First-principles data

Ag₂Se₃Si (P2₁/c) by PET-OMat-S (machine-learned potential) → volume 25.1 Å³/atom
As₄Ca₃Pd (Immm) by HSE06 hybrid DFT (remark: without LO-TO splitting) → highest zone-center phonon 265 cm-1
IrMgSc₂ (P4/mmm) by HSE03+SOC → density of states within about 0.2 eV of the Fermi level 0.427 states/eV per atom
Ta2NiAl3 (R-3m) by DFT (PBEsol) → bulk modulus 181 GPa
BrCsF₆ (R3̄m), +1.5% biaxial strain in the (11-20) plane by DFT-LDA → volume 16.3 Å³/atom [lab value: unstrained BrCsF6 (R-3): volume 17.48 Å³/atom (diffraction)]
AuHfSn (F4̄3m) by DFT-LDA → bulk modulus 137 GPa
Ca₃PbPd₆Sn₂ (C2/m) by HSE06 hybrid DFT → volume 21.5 Å³/atom
Zn6S5Se (C2/m) by BEEF-vdW → density of states within about 0.4 eV of the Fermi level 0.301 states/eV per atom
As₂BaBi (C2/m) by DFT-LDA → formation energy -0.52 eV/atom
AgBiCl₆Li₂ (R3) by PET-MAD-S 1.6+D3(BJ) (machine-learned potential) → volume 22.5 Å³/atom
NbTaWZn (I4/mmm) by r2SCAN+SOC → volume 16.4 Å³/atom
AsP₅ (Cm) by rev-vdW-DF2 → shear modulus (Hill average) 25.98 GPa, Young's modulus (Hill average) 61.89 GPa, Poisson's ratio (Hill average) 0.191
Nb₇Ta₂ (C2/m) by PET-MAD-S 1.6 (machine-learned potential) → formation energy 0.00 eV/atom
BeMg₂Te₅Zn₂ (R3m) by PET-OMat-S (machine-learned potential) → bulk modulus 40 GPa
Ag₂BaSe₄Si (I4̄2m) by AM05 → volume 25.7 Å³/atom
In₄N₃P (Cm) by HSE06 hybrid DFT → volume 17.7 Å³/atom
MoCu (P21/m) by MS-PBEl (remark: doubtful: it includes the strain energy of another functional's geometry) → formation energy 0.18 eV/atom
MgCuZn3O5 (Imm2) by r2SCAN meta-GGA → formation energy -1.62 eV/atom
CdPbSSe (P3m1) by r2SCAN meta-GGA (remark: doubtful) → electron effective mass 0.24 m_e
ordered Sn₀.₃₇₅Si₀.₁₂₅Ge₀.₅ (Cm), +3% uniaxial strain along [001], other dimensions held by r2SCAN+SOC → density of states within about 0.2 eV of the Fermi level 0.078 states/eV per atom
MgPZr₃ (Pm3̄m) by MACE-MPA-0 (machine-learned potential) → volume 23.5 Å³/atom
CoGePt (F4̄3m), on the lattice of RhPtGe by DFT-LDA (remark: doubtful) → magnetic moment 0.00 μB/atom
BiF₆HgLi (P3) by DSH → theoretical smallest direct gap 7.397 eV
TaW₅ (Cmmm), at 1.5 GPa by r2SCAN meta-GGA → volume 16.1 Å³/atom
Hf₂N₃Y (P3̄m1), -2% uniaxial strain along [0001] by r2SCAN meta-GGA (remark: without LO-TO splitting) → highest zone-center phonon 538 cm-1
BInSb₂ (Pmm2) by HSE06 hybrid DFT → density of states within about 0.2 eV of the Fermi level 0.350 states/eV per atom
CdSSe₂TeZn₃ (P1), -0.8% uniaxial strain along [001] by DFT (PBEsol) → lowest optical phonon at the zone centre (negative if imaginary) 56.19 cm⁻¹
orthorhombic InO₄V by r2SCAN+rVV10 → theoretical band gap 3.50 eV
Au₅Mn (Cmmm) by HSE06 hybrid DFT → volume 17.4 Å³/atom
Cu2CdSnS2TeSe (P1) by HSE06 hybrid DFT → electron effective mass 0.11 m_e
L12 Pt3Sn (Pm-3m), +2% biaxial strain in the (001) plane by HSE06 hybrid DFT → theoretical band gap 0.00 eV
In4BPAs4 (Imm2) by HISS (remark: doubtful) → theoretical band gap 0.59 eV